Simulation summary

| crystal | symmetry | system | functional | remark | result | lab value |
|---|---|---|---|---|---|---|
| ruthenium (Ru) | Fm-3m | - | r²SCAN | - | volume 13.6 Å³/atom | Ru (P63/mmc): volume 13.57 Å³/atom (diffraction) |
| In2Sb2S3Se3 | R3m | biaxially strained by +2% in the (0001) plane | rVV10 | without LO-TO splitting | highest zone-center phonon 242 cm-1 | - |
| LaYSbO2 | I4mm | - | vdW-DF2 | - | volume 22.9 Å³/atom | - |
| RbCu2AgTeSe | Cm | - | r²SCAN | - | electron effective mass 0.41 m_e | - |
| Fr2MoCuI6 (francium molybdenum copper iodide) | Fm-3m | - | WC | not the ground state | magnetic moment 0.30 μB/atom | - |
| Mg2Pb3S5 (magnesium lead sulfide) | R-3m | - | r²SCAN | - | hole mass (harmonic mean over directions) 0.257 m_e | - |
| HfTi2Ru intermetallic | P4/mmm | - | GGA-PBEsol | - | lowest optical phonon at the zone centre (negative if imaginary) 121.2 cm⁻¹; resistivity from phonons at 300 K (in the basal plane) 21.04 μΩ cm; resistivity from phonons at 300 K (along c) 33.32 μΩ cm; electron-phonon coupling constant λ 0.449; electrons' mean free path at 300 K 4.236 nm | - |
| MoPtAl2 intermetallic | P4/mmm | at the lattice parameters of MoCuAl2 | GGA-PBEsol | - | calculated band gap 0.00 eV | - |
| LaLuTa2O8 | C2 | - | r²SCAN | doubtful | electron effective mass 1.56 m_e | - |
| Ge2SnTe4 | C2/m | - | MS1 | - | calculated band gap 0.00 eV | - |
| Cu2InGaSe4 (copper indium gallium selenide) | I-4 | - | GGA-PBEsol | - | shear modulus (Hill average) 25.87 GPa; Young's modulus (Hill average) 68.69 GPa; highest zone-centre vibration of the computed cell 230.7 cm⁻¹; energy of mixing from CuGaSe2 and CuInSe2 in the I-42d structure 3.514 meV/atom; Poisson's ratio (Hill average) 0.328; longitudinal speed of sound in a polycrystal 4.204 km/s | - |
| InSiO3 | P-31m | - | PBE0-1/3 | - | bulk modulus 140 GPa | - |
| Pb3ZnSe4 | P4/mmm | - | HSE | - | electron effective mass 0.35 m_e | - |
| La2ZnO2 (lanthanum zinc oxide) | I4/mmm | - | r²SCAN | - | elastic constant C33 75.78 GPa; elastic constant C44 8.45 GPa; Poisson's ratio (Hill average) 0.331; longitudinal speed of sound in a polycrystal 3.867 km/s; transverse speed of sound in a polycrystal 1.943 km/s; elastic Debye temperature 231.5 K | - |
| scandium niobate (ScNbO4) | Cmc21 | biaxially strained by +1.6% in the (001) plane | r²SCAN | - | volume 13.0 Å³/atom | - |
| Na2AgSn intermetallic | F-43m | - | PET-OMAD-S (machine-learned potential) | - | volume 21.5 Å³/atom | - |